With HSE06 hybrid DFT, we obtain for Ba<sub>2</sub>MgF<sub>6</sub> in P-3m1 a calculated largest eigenvalue gap in the neighborhood of the Fermi level of 9.574 eV and a calculated energy of the lowest unoccupied state relative to the highest occupied state of 9.574 eV.
Calculations on a neutral Fr self-interstitial (Fr<sub>i</sub>) in FrMnO<sub>6</sub>At in P312 (27-atom supercell) with HSE06 hybrid DFT (remark: not the ground state; doubtful) yield a calculated largest eigenvalue gap in the neighborhood of the Fermi level of 1.089 eV.
Calculations on Gd<sub>7</sub>O<sub>12</sub> in R-3 with r2SCAN50 (remark: doubtful: the cells may be in different spin or electronic states, so their differences needn't come from the stated change) yield a calculated largest eigenvalue gap in the neighborhood of the Fermi level of 4.209 eV.
Calculations on a neutral Cr vacancy (V<sub>Cr</sub>) (site 2 of 2) in CaCr<sub>2</sub>HfO<sub>6</sub> in R3 (40-atom supercell) with r2SCAN meta-GGA yield a calculated largest eigenvalue gap in the neighborhood of the Fermi level of 1.000 eV and a calculated energy of the lowest unoccupied state relative to the highest occupied state of 0.870 eV.
Calculations on a Mn substitutional on Cu (Mn<sub>Cu</sub>) in BeCu<sub>2</sub>SiTe<sub>4</sub> in I-42m (1 in every 8 substituted) with HISS (remark: doubtful: the moment doesn't fit the electron count, so bands are partly filled on this k-mesh) yield a calculated largest eigenvalue gap in the neighborhood of the Fermi level of 0.928 eV, a calculated energy of the lowest unoccupied state relative to the highest occupied state of 0.000 eV, a net spin magnetization integrated over the cell of 4.5 μ_B and a max. atomic spin moment m<sub>s</sub> of 4.600 μ_B.
With HSE06 hybrid DFT, we obtain for Sn substituting for Bi in Ba2BiNbO6 in C2/m (1 in 4) a calculated largest eigenvalue gap in the neighborhood of the Fermi level of 1.606 eV and a calculated energy of the lowest unoccupied state relative to the highest occupied state of 0.000 eV. In experiments on Ba2BiNbO6 (double perovskite, R-3), the band gap is 2.8 eV (film, 300 K, UV-vis-NIR absorption).
With HSEsol, we obtain for a neutral Mg vacancy (V<sub>Mg</sub>) in Mg<sub>2</sub>Zn<sub>5</sub>Te<sub>7</sub> in Imm2 (28-atom supercell) (remark: doubtful: the moment doesn't fit the electron count, so bands are partly filled on this k-mesh) a calculated largest eigenvalue gap in the neighborhood of the Fermi level of 1.667 eV, a calculated energy of the lowest unoccupied state relative to the highest occupied state of 0.000 eV, a net spin magnetization integrated over the cell of 0.999 μ_B and a max. atomic spin moment m<sub>s</sub> of 0.184 μ_B.
Calculations on Cu<sub>2</sub>GeS<sub>3</sub> in Cmc2<sub>1</sub> with DD-r2SCANH yield a calculated largest eigenvalue gap in the neighborhood of the Fermi level of 1.336 eV and a calculated energy of the lowest unoccupied state relative to the highest occupied state of 1.336 eV. When Cu2GeS3 (Cc) is measured, the band gap is 1.65 eV (powder, 295 K, quantum-efficiency edge).
With r2SCAN meta-GGA, we obtain for a neutral Se vacancy (site 3 of 3) in Pb3SnSSe3 in Pmm2 (32-atom cell) a calculated largest eigenvalue gap in the neighborhood of the Fermi level of 0.233 eV and a calculated energy of the lowest unoccupied state relative to the highest occupied state of 0.233 eV.
With HSE06 hybrid DFT, we obtain for CsGaBiH in P3m1 a calculated largest eigenvalue gap in the neighborhood of the Fermi level of 0.263 eV and a calculated energy of the lowest unoccupied state relative to the highest occupied state of 0.263 eV.
With DSH, we obtain for a Sb substitutional on Bi (Sb<sub>Bi</sub>) (site 1 of 2) in NaScBi<sub>2</sub>O<sub>6</sub> in R3 (1 in every 8 substituted) a calculated largest eigenvalue gap in the neighborhood of the Fermi level of 2.440 eV and a calculated energy of the lowest unoccupied state relative to the highest occupied state of 2.440 eV.
With r2SCAN+D3(BJ)-ATM, we obtain for a Zr substitutional on Sc (Zr<sub>Sc</sub>) (5-fold site) in Sc<sub>3</sub>AlO<sub>6</sub> in C2/m (1 in every 12 substituted) a calculated largest eigenvalue gap in the neighborhood of the Fermi level of 3.269 eV and a calculated energy of the lowest unoccupied state relative to the highest occupied state of 0.575 eV.